compound, space group, case, functional, remark, result, experimental value
ZrNiCuIn, F-43m, -, PET-OMat-S (machine-learned potential), -, volume 16.1 Å³ per atom, -
CoNi4Al5, P3m1, "biaxial ε∥ = -3.6%, (0001) plane", LDA, -, "density of states within about 0.2 eV of the Fermi level 0.710 states/eV per atom; spin polarisation near the Fermi level -18.61 %; largest spin moment on one atom 0.879 μB; energy relative to the unstrained cell 30.92 meV/atom; mean in-plane stress, positive in tension -12.13 GPa", -
Ba3Ag2P4, C2/m, -, r2SCAN, -, volume 25.3 Å³ per atom, -
Zr3Ta5N6, C2/m, -, BEEF-vdW, -, theoretical band gap 0.00 eV, -
Zr4Nb4Mo, I4/mmm, -, PET-OMat-S (machine-learned potential), without LO-TO splitting, top optical phonon 196 cm⁻¹, -
AlB4P3As2, R3m, -, r2SCAN, -, hole mass (harmonic mean over directions) 0.367 m_e, -
Ti3MoAl2, Cmmm, -, PBEsol, -, lowest optical phonon at the zone centre (negative if imaginary) 119.8 cm⁻¹, -
IrGa2O6, Pnnm, -, HSE06, doubtful: it includes the strain energy of another functional's geometry, energy of formation -1.15 eV per atom, -
MgZr4N5, Immm, -, PET-MAD-S 1.6 (machine-learned potential), -, lowest optical phonon at the zone centre (negative if imaginary) 136.5 cm⁻¹, -
VAu4, C2/m, "biaxial ε∥ = +3%, (100) plane", PBEsol, -, "density of states within about 0.4 eV of the Fermi level 0.780 states/eV per atom; largest spin moment on one atom 2.078 μB; energy relative to the unstrained cell 13.88 meV/atom; mean in-plane stress, positive in tension 4.159 GPa", "unstrained VAu4 (I4/m): ordered moment 1 μB (for V, pulsed-field magnetization)"
ruthenium metal, Fm-3m, "biaxial ε∥ = +1%, (111) plane", EAM (force field), -, volume 14.5 Å³ per atom, unstrained Ru (P63/mmc): volume 13.55 Å³/atom (diffraction)
V2AlC MAX phase, P63/mmc, -, SevenNet-l3i5 (machine-learned potential), -, volume 12.1 Å³ per atom, -
Y4AuZn, P4/mmm, -, PBEsol, -, energy of formation -0.38 eV per atom, -
Ta5Ir4Pd, P4/mmm, -, optPBE-vdW, -, density of states within about 0.2 eV of the Fermi level 0.761 states/eV per atom, -
C14H18Cu2Cl4N2, C2/m, -, HISS, -, theoretical band gap 1.70 eV, -
Au2N2C2SO, Pm, in the unit cell of Ag2N2C2SO, TASK, -, mean electron mass 0.75 electron masses, -
SnBr2I2, C2/c, -, PET-OMAD-S+D3(BJ) (machine-learned potential), -, lowest optical phonon at the zone centre (negative if imaginary) 22.11 cm⁻¹, -
B2 RhHf, -, -, TM, -, volume 17.0 Å³ per atom, volume 16.80 Å³/atom (diffraction)
PbCd3S3Se, R3m, -, PBEsol+D3(BJ), -, mean electron mass 0.25 electron masses, -
rock-salt YSe, Fm-3m, -, HSE06, -, theoretical band gap 0.00 eV, "band gap 0 eV (a metal, no gap)"
AuS2Cl, C222_1, under uniaxial strain of -1% in the [100] direction, r2SCAN+D3(BJ), -, mean electron mass 0.41 electron masses, -
ScNiGa, P-62m, under uniaxial strain of +1.5% in the [1-100] direction, r2SCAN, -, volume 15.5 Å³ per atom, -
MgPt4PdSb, P4/mmm, -, optB86b-vdW, -, theoretical band gap 0.00 eV, -
TaMn2Ga, P4/mmm, "biaxial ε∥ = +2.4%, (001) plane", r2SCAN, doubtful: it relaxed to a cell whose proportions differ from the given one's by over 8%, net moment 1.03 μB per atom, -
In5As3S3, Pmm2, -, PBEsol+D3(BJ), -, theoretical band gap 0.22 eV, -
AgGaSTe, Ima2, at 4.5 GPa, r2SCAN, -, mean electron mass 0.28 electron masses, -
high-pressure orthorhombic iron tetraphosphide, -, -, PBEsol, -, energy of formation -0.50 eV per atom, -
La4SbS7, P-4m2, -, r2SCAN, -, density of states within about 0.4 eV of the Fermi level 0.203 states/eV per atom, -
Mo6SnPb, Pm-3, -, PBEsol, -, energy of formation 0.20 eV per atom, -
Sc5GeTe4, I4/m, under +4.5% shear between [100] and [001], PET-MAD-S 1.6 (machine-learned potential), -, energy relative to the unstrained cell 4.060 meV/atom; shear stress 1.182 GPa, -
Mg2PdAl, P6_3/mmc, -, EAM (force field), -, bulk modulus 61 GPa, -
ScInS2, R3m, -, M06-SX, -, theoretical band gap 1.09 eV, -